| Crystal | Symmetry | Method | Remark | B0 [GPa] | measured |
|---|---|---|---|---|---|
| bcc cesium | - | r²SCAN+rVV10 | - | 2 | bulk modulus = 2 GPa (300 K) |
| trigonal lithium niobate | - | vdW-DF-cx | - | 115 | bulk modulus = 115.4 GPa (single crystal, 298 K, constant E, Reuss value from measured single-crystal elastic constants) |
| 1T-VSe2 | P-3m1 | vdW-DF-cx, Reuss's bound, as under hydrostatic pressure | - | 38 | bulk modulus = 46.5 GPa (1T trigonal, 300 K, high-pressure powder x-ray diffraction) |
| hcp scandium | P6₃/mmc | vdW-DF-cx | - | 57 | bulk modulus = 56.6 GPa (CRC Handbook value) |
| dicalcium nitride (Ca₂N) | R3̄m | MS2, Reuss's bound, as under hydrostatic pressure | - | 34 | bulk modulus = 45 GPa (synchrotron powder XRD in a diamond-anvil cell at room temperature) |
| MnWO4 | P2/c | revTPSS | - | 131 | bulk modulus = 131 GPa (single crystal, high-pressure single-crystal diffraction of Macavei and Schulz) |
| manganese(II,III) oxide (Mn₃O₄) | I4₁/amd | PBE+D3, under hydrostatic pressure | D3 may have made this false | 123 | bulk modulus = 137 GPa (hausmannite, powder, isothermal, pressure derivative assumed 4, static compression) |
| mullite-type BiMn₂O₅ | - | PBEsol, Reuss's bound, as under hydrostatic pressure | - | 151 | bulk modulus = 138 GPa (synchrotron powder XRD in diamond anvil cell) |
| scheelite-type lead tungstate | I4₁/a | optB86b-vdW | - | 73 | bulk modulus = 64 GPa (scheelite type, 298 K, K' fixed at 4) |
| wurtzite zinc sulfide | - | optB88-vdW | - | 71 | bulk modulus = 76 GPa (single crystal) |
| niobium tin carbide MAX phase | P6₃/mmc | vdW-DF2 | - | 121 | bulk modulus = 180 GPa (211 MAX phase, hexagonal, powder, 300 K, high-pressure synchrotron XRD in DAC) |
| dimorphite (tetraarsenic trisulfide) | - | revPBE+D3 | - | 17 | bulk modulus = 17 GPa (dimorphite, static compression) |
| inyoite (CaB₃O₃(OH)₅·4H₂O) | - | revTPSS | - | 24 | - |
| YIG garnet | - | DFT (LDA) | - | 172 | bulk modulus = 163.1 GPa (garnet, single crystal, 298 K, from single-crystal stiffnesses) |
| AlB2-type TaB2 | P6/mmm | LAK | - | 311 | bulk modulus = 336.3 GPa (AlB2-type hexagonal, powder, equation of state from high-pressure X-ray diffraction) |
| calcium oxide (CaO) | - | revTPSS | - | 110 | bulk modulus = 105.9 GPa (rocksalt) |
| tungsten tetraboride (WB₄) | P6₃/mmc | PET-OMAD, Reuss's bound at 300 K, on a structure that the potential relaxed and DFT didn't | - | 247 | WB4 (hexagonal hP10, P63/mmc): bulk modulus = 262.5 GPa (single crystal, 295 K, single-crystal X-ray diffraction under pressure to 54 GPa) |
| brucite (magnesium hydroxide) | - | r²SCAN+rVV10 | - | 61 | bulk modulus = 36.7 GPa (brucite (CdI2-type, trigonal), single crystal, 300 K, Brillouin spectroscopy) |
| indium antimonide (InSb) | - | r²SCAN+D3 | - | 45 | bulk modulus = 47.4 GPa (zincblende) |
| potassium chloride (KCl) | - | r²SCAN+D4 | - | 20 | bulk modulus = 18.1 GPa (295 K, Voigt-Reuss-Hill average of measured elastic constants) |
| rock-salt europium selenide | - | rev-vdW-DF2 | - | 48 | bulk modulus = 48 GPa (cubic) |
| rock-salt ZrC | Fm-3m | optB88-vdW | - | 225 | bulk modulus = 220 GPa (single crystal, 298 K) |
| inverse spinel nickel ferrite | Imma | PBE+U | - | 173 | NiFe2O4 (Fd-3m): bulk modulus = 187.7 GPa (polycrystal, 298 K, adiabatic) |
| perovskite potassium nickel trifluoride | Pm3̄m | r²SCAN+U, Reuss's bound at 300 K | - | 82 | bulk modulus = 85 GPa (from the measured elastic constants of Rousseau et al. 1974) |